Calculated properties

We ran SevenNet-l3i5+D3(BJ) (machine-learned potential) on Al3InN4 (Amm2, #38) (Ima2 configuration) and found that its mean atomic volume is 11.6 A^3/atom.

We ran r²SCAN+D3(BJ) on ZrPtS2Se2 (Pm, #6) and found that its mean atomic volume is 21.9 A^3/atom.

We ran DFT-PBEsol on ZrTi2 (P6/mmm, #191) ((0001)-plane biaxial strain: +1.5%) and found that its mean atomic volume is 19.0 A^3/atom.

When WMoAl10 (P312) (-1% uniaxial strain along [11-20]) is calculated with PET-OMAD-S (machine-learned potential), the mean atomic volume is 15.0 A^3/atom.

When HgInGaSe4 (Aem2, #39) (pressure: 0.5 GPa) is calculated with DFT (LDA), the mean atomic volume is 25.5 A^3/atom.

When NaLaZr2O6 (I-42m, #121) ((001)-plane biaxial strain: +2%) is calculated with LAK, the mean atomic volume is 14.3 A^3/atom.

When TaPt2Te6 (C2/m, #12) (pressure: 1.5 GPa) is calculated with DFT (LDA), the mean atomic volume is 24.8 A^3/atom.

We ran DFT (r2SCAN) on GeSiN2O (Cm, #8) ((100)-plane biaxial strain: -2.25%) and found that its mean atomic volume is 12.4 A^3/atom.

When InGeSbTe4 (I-4m2, #119) is calculated with MACE-MPA-0 (machine-learned potential), the mean atomic volume is 31.5 A^3/atom.

We ran MS2 on Nb2TaPdSi4 (Pm) and found that its mean atomic volume is 15.2 A^3/atom.

When unstrained ZrNCl (R-3m) is measured, the volume is 17.29 Å³/atom (diffraction). We ran PET-OMat-S+D3(BJ) (machine-learned potential) on ZrNCl (R-3m, #166) ((0001)-plane biaxial strain: -4.5%) and found that its mean atomic volume is 16.2 A^3/atom.

When La2ScAlO6 (P4/mmm, #123) (pressure: 3 GPa) is calculated with PET-OMAD-S (machine-learned potential), the mean atomic volume is 12.0 A^3/atom.